Calculations on ordered P2S1.5Se1.5 (Cm, no. 8) (+1.2% isotropic strain within the (001) plane) with PBE+D3(BJ) yield a maximum distance from Se to its first-shell neighbors of 2.586 Å and a relative change in the (001) interplanar spacing of -0.729 %.
Calculations on rhombohedral BiFeO3 (R3c) (at 1.5 GPa) with PBE yield a unit-cell parameter a of 5.610 Å, a length of lattice vector c of 13.91 Å, a ρ of 8.221 g/cm³, a nearest-neighbor distance averaged over all atoms of 2.032 Å, a shortest center-to-vertex distance in the Fe coordination polyhedron of 1.964 Å and a maximum distance from Fe to its first-shell neighbors of 2.145 Å. In experiments on BiFeO3 (R3c) at ambient pressure, the density is 8.31 g/cm³ (polycrystal, pycnometer). In experiments on BiFeO3 (rhombohedrally distorted perovskite, R3c) at ambient pressure, a = 5.578, c = 13.868 Å (hexagonal setting).
Calculations on a 2D form of Sb2SeTe2 (+3.6% equibiaxial in-plane strain) with PBEsol (remark: doubtful) yield an ionisation energy of 5.2 eV.
Calculations on Ni3Pt3Mn2 (P63/mmc, no. 194) with PBE yield a unit-cell parameter a of 5.372 Å and a length of lattice vector c of 8.604 Å.
Calculations on WHfN2 (P-6m2, no. 187) ([0001] axis strained uniaxially by -1.6%) with PET-MAD-S 1.6 (machine-learned potential) yield a volume of 11 Å³/atom.
With HSE06@PBE, we obtain for SnGe2SiO8 (C2, no. 5) (+1.5% isotropic strain within the (100) plane) a calculated band gap Eg of 4.8 eV.
With PBEsol, we obtain for InBSbAs (R3m, no. 160) (remark: doubtful) a mean Fermi velocity ⟨vF⟩ of 11.14 10⁵ m/s.
With PBEsol, we obtain for hafnium oxide (P42/nmc, no. 137) ([001] axis strained uniaxially by -0.5%) a calculated band gap Eg of 4.6 eV. Experiment gives HfO2 (phase not stated) a band gap of 6.0 eV (gate dielectric).
With r2SCAN, we obtain for MnP-type palladium monogermanide a density of states within about 0.2 eV of the Fermi energy of 0.266 states/eV per atom.
Calculations on ordered Sn0.2Si0.8C (P3m1, no. 156) with PBEsol yield a volume of 11 Å³/atom.
With GFN1-xTB (tight binding), we obtain for Mo2WNbSe8 (P3m1, no. 156) (under 2 GPa) a density of states within about 0.4 eV of the Fermi energy of 0.288 states/eV per atom.
Calculations on Ni5Th (P6/mmm, no. 191) with PBEsol yield a unit-cell parameter a of 4.870 Å, a length of lattice vector c of 3.935 Å, a ρ of 10.79 g/cm³, a nearest-neighbor distance averaged over all atoms of 2.484 Å, a shortest center-to-vertex distance in the Th coordination polyhedron of 2.812 Å and a maximum distance from Th to its first-shell neighbors of 3.131 Å. When it is measured, a = 4.92, c = 3.99 Å (Zn5Ca type).
Calculations on ZnMnS2 (Cm, no. 8) (+0.5% isotropic strain within the (001) plane) with PBE yield a unit-cell parameter a of 6.658 Å, a b of 3.901 Å, a length of lattice vector c of 6.753 Å, a ρ of 3.696 g/cm³, a nearest-neighbor distance averaged over all atoms of 2.355 Å and a shortest center-to-vertex distance in the Mn coordination polyhedron of 2.347 Å.
With r2SCAN, we obtain for ordered Sn0.25Ge0.75C (Pm, no. 6) a volume of 13 Å³/atom.
Calculations on Ti3SiO8 (C2/m, no. 12) (+1.6% isotropic strain within the (001) plane) with rigid-ion Morse (force field) yield a volume of 10 Å³/atom.
With r2SCAN+D4, we obtain for copper gallium oxide (P3m1, no. 156) (under 4 GPa) a net magnetic moment μ of 0.0 Bohr magnetons per atom.
Calculations on copper gallium diselenide (P4/mmm, no. 123) ([001] axis strained uniaxially by +3%) with PBEsol yield a volume of 18 Å³/atom. When unstrained CuGaSe2 (I-42d) is measured, the volume is 21.76 Å³/atom (293 K, diffraction).
With LDA, we obtain for FeNiTe2 (P-3m1) (-3% biaxial strain in the (10-10) plane) a volume of 17 Å³/atom.
Calculations on strontium zirconate (R3m, no. 160) with PBE (remark: doubtful) yield a lowest zone-centre optic mode frequency (negative when imaginary) of 11.11 cm^-1.
Calculations on ordered Ge0.125Si0.875C (R3m, no. 160) with GFN1-xTB (tight binding) yield a conduction-band effective mass of 0.58 m₀.
Calculations on Tl2IBr (P4/mmm) with PBEsol yield a lowest zone-centre optic mode frequency (negative when imaginary) of 12.44 cm^-1.
Calculations on Cu2O (Pn-3m) (+3% uniaxial strain along [111], other dimensions held) with rigid-ion Morse (force field) yield a lowest zone-centre optic mode frequency (negative when imaginary) of 46.37 cm^-1.
With PBEsol, we obtain for WMoGe2Si2 (C2/m) a shortest center-to-vertex distance in the Mo coordination polyhedron of 2.660 Å and a maximum distance from Mo to its first-shell neighbors of 2.679 Å.
Calculations on rhombohedral BaTiO3 (R3m) (+1.6% uniaxial strain along [0001], other dimensions held) with PBE yield a conduction-band effective mass of 1.90 m₀. As measured, BaTiO3 (P4mm) has an electron mass of 6.5 m_e (n-type).